Simulation summary

When In3GaTe2Se2 in Cm is calculated with DFT (LDA) (remark: without LO-TO splitting), the highest Γ-point phonon frequency is 250 cm^-1. We ran DFT (PBEsol) on Ti2MnCo in P4/mmm (remark: without LO-TO splitting) and found that its highest Γ-point phonon frequency is 360 cm^-1. As measured, BiSbSe2Te (alloy, R-3m) has a highest zone-centre phonon of 186.6 cm⁻¹ (5 K, Raman). When BiSbSe2Te in R-3m is calculated with SevenNet-0+D3(BJ) (machine-learned potential) (remark: without LO-TO splitting), the highest Γ-point phonon frequency is 174 cm^-1. We ran DFT (PBEsol) on NbSiC2 in R3m (remark: without LO-TO splitting) and found that its highest Γ-point phonon frequency is 706 cm^-1. We ran SevenNet-0 (machine-learned potential) on TiSiC2 in P63mc (remark: without LO-TO splitting) and found that its highest Γ-point phonon frequency is 742 cm^-1. We ran PET-MAD-S 1.6 (machine-learned potential) on Cd2HgSeTe2 in P3m1 (remark: without LO-TO splitting) and found that its highest Γ-point phonon frequency is 171 cm^-1. We ran PBE+D3(BJ) on InGaSe2 in R3m (remark: without LO-TO splitting) and found that its highest Γ-point phonon frequency is 263 cm^-1. When TiMoN2 in P-6m2 is calculated with DFT (PBE) (remark: without LO-TO splitting), the highest Γ-point phonon frequency is 576 cm^-1. When RuCo3Ni2 in P3m1 is calculated with PET-OMat-S (machine-learned potential) (remark: without LO-TO splitting), the highest Γ-point phonon frequency is 284 cm^-1. We ran MACE-MPA-0 (machine-learned potential) on NiAg2Al5 in Pmm2 (remark: without LO-TO splitting) and found that its highest Γ-point phonon frequency is 304 cm^-1. We ran MACE-MPA-0+D3(BJ) (machine-learned potential) on SrCaPCl in P4/mmm (remark: without LO-TO splitting) and found that its highest Γ-point phonon frequency is 229 cm^-1. When IrCoSi2 in P21 is calculated with DFT (PBEsol) (remark: without LO-TO splitting), the highest Γ-point phonon frequency is 423 cm^-1. When GdYN2 in P4/mmm is calculated with SevenNet-0 (machine-learned potential) (remark: without LO-TO splitting), the highest Γ-point phonon frequency is 355 cm^-1. When Fe2PtNi in Pmmm is calculated with EAM (force field) (remark: without LO-TO splitting), the highest Γ-point phonon frequency is 279 cm^-1. When Cd3HgZnTe5 in R3m is calculated with DFT (PBE) (remark: without LO-TO splitting), the highest Γ-point phonon frequency is 171 cm^-1. We ran DFT (PBEsol) on LaY in P-6m2 (remark: without LO-TO splitting) and found that its highest Γ-point phonon frequency is 98 cm^-1. We ran DFT (PBE) on Pt2Pd4GeSi2 in Amm2 (remark: without LO-TO splitting) and found that its highest Γ-point phonon frequency is 380 cm^-1. When TaWGe2Si2 in Amm2 is calculated with PET-MAD-S 1.6 (machine-learned potential) (remark: without LO-TO splitting), the highest Γ-point phonon frequency is 332 cm^-1. We ran EAM (force field) on Pt2Pd3 in Immm (remark: without LO-TO splitting) and found that its highest Γ-point phonon frequency is 196 cm^-1. When FeCoB2 in Amm2 is calculated with SevenNet-0 (machine-learned potential) (remark: without LO-TO splitting), the highest Γ-point phonon frequency is 687 cm^-1. We ran MACE-MPA-0 (machine-learned potential) on Ga4AlSb5 in Imm2 (remark: without LO-TO splitting) and found that its highest Γ-point phonon frequency is 284 cm^-1. When W2MoN3 in Cm is calculated with DFT (PBE) (remark: without LO-TO splitting), the highest Γ-point phonon frequency is 507 cm^-1. We ran PBE+D3(BJ) on SiV2MoO10 in P-4 (remark: without LO-TO splitting) and found that its highest Γ-point phonon frequency is 1010 cm^-1. When Hf2ZrTi2S10 in C2 is calculated with MACE-MPA-0+D3(BJ) (machine-learned potential) (remark: without LO-TO splitting), the highest Γ-point phonon frequency is 340 cm^-1.